First-principles data

Q: What does r2SCAN give for Hg3TeS2 [C2]?
A: The formation energy is -0.21 eV atom⁻¹.

Q: What does r2SCAN give for CaCu2SiTe4 [I-42m]?
A: The lowest optical phonon frequency at Γ (imaginary shown as negative) is 28.44 cm-1.

Q: What does MACE-MPA-0 (machine-learned potential) give for Pb2TiSnO6 [P4mm]?
A: The volume per atom is 13.6 A^3/atom.

Q: What does GFN1-xTB (tight binding) give for α-Ti (+2.4% biaxial strain in the (10-10) plane) (remark: without LO-TO splitting)?
A: The highest Γ-point phonon frequency is 287 cm-1.

Q: What does PET-OMAD-S (machine-learned potential) give for Zr4HfGa [P4/mmm] (remark: doubtful: it relaxed to a cell whose proportions differ from the given one's by over 8%)?
A: The volume per atom is 20.9 A^3/atom.

Q: What does LDA give for HfZr4WN6 [P3m1]?
A: The density of electronic states g(E) within roughly 0.4 eV on either side of the Fermi level is 0.347 states/eV per atom.

Task: estimate the r2SCAN+D3(BJ)-ATM+SOC result for GaGe2Sb [I-42d].
Answer: calculated bandgap energy 0.00 eV

Task: estimate the LDA result for Sr2IrPtN2 [Pmmm].
Answer: calculated bandgap energy 0.00 eV

Task: estimate the r2SCAN result for TiNbMo [Imma].
Answer: room-temperature resistivity 25.8 μΩ·cm

Task: estimate the HSE06 result for Al2SnTe [I-42d].
Answer: calculated direct band gap 1.768 eV and hole effective mass m_h* harmonically averaged over directions 0.215 mₑ

Q: What does LAK give for rock-salt ZrS [Fm-3m]?
A: The calculated bandgap energy is 0.00 eV.
When it is measured, the band gap is 0 eV (NaCl type, a metal, no gap).

Task: estimate the PBEsol result for MgCd2CoO4 [R3m] (remark: not the ground state).
Answer: volume per atom 13.7 A^3/atom

Q: What does r2SCAN give for Ta3Mo5 [C2]?
A: The a-axis lattice constant is 5.529 Å, the cell parameter along the b axis is 9.099 Å, the lattice parameter c is 5.524 Å, the density is 12.94 g cm⁻³, the mean nearest-neighbour (NN) spacing is 2.743 Å and the cell angle beta (conventional cell) is 109.2 °.

Q: What does DD-r2SCANH give for Zn5S3TeSe [P1]?
A: The calculated bandgap energy is 3.16 eV.

Q: What does r2SCAN give for SrMg2P2 [P-3m1] (+0.8% uniaxial strain along [0001])?
A: The mean transverse normal strain is -0.145 %.

Q: What does r2SCAN give for TiCd2Sn [P4/mmm] (on the lattice of TiAu2Sn)?
A: The mean nearest-neighbour (NN) spacing is 2.933 Å and the average nearest-neighbor distance at the 12-coordinate Cd site is 2.955 Å.

Q: What does MS-PBEl give for MoOBr2I2 [C2/m] (+1.5% biaxial strain in the (001) plane, other dimensions held)?
A: The density of electronic states g(E) within roughly 0.2 eV on either side of the Fermi level is 0.253 states/eV per atom.

Q: What does PBEsol give for CoPb2 [I4/mcm] (on the lattice of CoSn2)?
A: The mean nearest-neighbour (NN) spacing is 2.701 Å and the average nearest-neighbor distance at the 15-coordinate Pb site is 3.121 Å.

Q: What does r2SCAN give for CoSi [Pnma] (+1.2% biaxial strain in the (001) plane)?
A: The a-axis lattice constant is 5.313 Å, the cell parameter along the b axis is 2.928 Å, the lattice parameter c is 5.923 Å, the density is 6.274 g cm⁻³, the mean nearest-neighbour (NN) spacing is 2.275 Å and the shortest Co–neighbor distance in the first coordination shell is 2.275 Å.
In the lab, unstrained CoSi (FeSi type, P213) shows a density of 6.571 g/cm³ (X-ray).

Task: estimate the SevenNet-0 (machine-learned potential) result for Li3Sb [Fm-3m] (+3% biaxial strain in the (001) plane).
Answer: volume per atom 17.9 A^3/atom
In experiments on unstrained Li3Sb (Fm-3m), the volume is 17.64 Å³/atom (diffraction).

Q: What does LDA give for Sc3C [R-3c]?
A: The formation energy is -0.29 eV atom⁻¹.

Task: estimate the PBEsol result for PtCu2Al [F-43m].
Answer: formation energy -0.45 eV atom⁻¹

Task: estimate the r2SCAN result for ordered V3Mo0.5W1.5 [Amm2] (remark: without LO-TO splitting).
Answer: highest Γ-point phonon frequency 301 cm-1

Task: estimate the WC result for Pb3CdSn2Te6 [Amm2].
Answer: formation energy -0.33 eV atom⁻¹

Task: estimate the PBEsol result for Sr2AuP [Fm-3m].
Answer: hole effective mass m_h* harmonically averaged over directions 0.152 mₑ, Voigt–Reuss–Hill shear modulus 30.49 GPa, E_Hill 76.26 GPa, elastic modulus C11 108.6 GPa and elastic modulus C12 22.16 GPa

Q: What does PBEsol+DMFT give for Ru2Pt [I4/mmm]?
A: The maximum PM-phase persistent d-shell moment is 0.097 μB, the max. d-shell μ_inst is 1.597 μB and the mass enhancement factor is 1.172.

Task: estimate the r2SCAN result for FrBaF3 [Pm-3m].
Answer: volume per atom 26.1 A^3/atom

Task: estimate the PET-OMat-S (machine-learned potential) result for Ta4ZrTi3Si4 [C2/m].
Answer: volume per atom 16.2 A^3/atom

Task: estimate the r2SCAN result for monoclinic WP2 (+1.8% shear strain between [100] and [010]).
Answer: room-temperature resistivity 50.2 μΩ·cm

Q: What does BLYP give for AgZrZnSn [Pmmm] (on the lattice of MgZrZnSn)?
A: The density of electronic states g(E) within roughly 0.2 eV on either side of the Fermi level is 0.380 states/eV per atom and the average v_F is 5.947 10⁵ m/s.

Q: What does r2SCAN give for Na2TaBiO6 [R3] (+1.6% biaxial strain in the (10-10) plane) (remark: without LO-TO splitting)?
A: The highest Γ-point phonon frequency is 806 cm-1.

Q: What does PBEsol give for HfWIn4 [F-43m]?
A: The formation energy is 0.66 eV atom⁻¹.